Simulation summary

1. TiIr in P4/mmm: RPA@r2SCAN formation enthalpy -0.88 eV atom⁻¹
2. tetragonal GaAlIr2Fe2Ti2 in P-4m2, (2+2) SL: rMS-RPBEl formation enthalpy -0.78 eV atom⁻¹
3. monoclinic PdIrHf2Si2 in P21/c, (2+2) SL: vdW-DF3-opt2 (remark: doubtful: it includes the strain energy of another functional's geometry) formation enthalpy -1.01 eV atom⁻¹
4. tetragonal ordered InSe0.5S0.5 in P4/mmm, (1+1) SL: HSE06 formation enthalpy -0.43 eV atom⁻¹
5. cubic InTlNb6 in Pm-3, (1+1) SL: SevenNet-0 (machine-learned potential) formation enthalpy 0.11 eV atom⁻¹
6. V2Ru4ZnSi in P4/mmm, 1 + 1 superlattice: PBEsol formation enthalpy -0.47 eV atom⁻¹
7. monoclinic InAlTi2N in P2/m, (1+1) SL: r2SCAN formation enthalpy -0.94 eV atom⁻¹
8. L12 Pt3Fe in Pm-3m: r2SCAN (remark: not the ground state) formation enthalpy -0.29 eV atom⁻¹ [measured: formation enthalpy -82.78 kJ/mol (high-temperature direct synthesis calorimetry)]
9. orthorhombic Co2IrMo in Ama2: PBEsol formation enthalpy -0.17 eV atom⁻¹
10. monoclinic SnIrSe in P21/c: r2SCAN formation enthalpy -0.46 eV atom⁻¹
11. trigonal BiIn2NiPd in P3m1: MACE-MPA-0 (machine-learned potential) formation enthalpy -0.19 eV atom⁻¹
12. orthorhombic Ti3GeN in Cmcm: HSE06 formation enthalpy -1.25 eV atom⁻¹
13. AuCuAgS2 in Pmmn, 2 + 2 superlattice: AM05 (remark: doubtful: it includes the strain energy of another functional's geometry) formation enthalpy 0.01 eV atom⁻¹
14. triclinic SnAg2AsSe2S2 in P1, (2+2) SL: r2SCAN formation enthalpy -0.20 eV atom⁻¹
15. L10 NiFe in P4/mmm: HSE06 formation enthalpy -0.18 eV atom⁻¹
16. AuRhS2 in P2/c: HSE06 formation enthalpy -0.52 eV atom⁻¹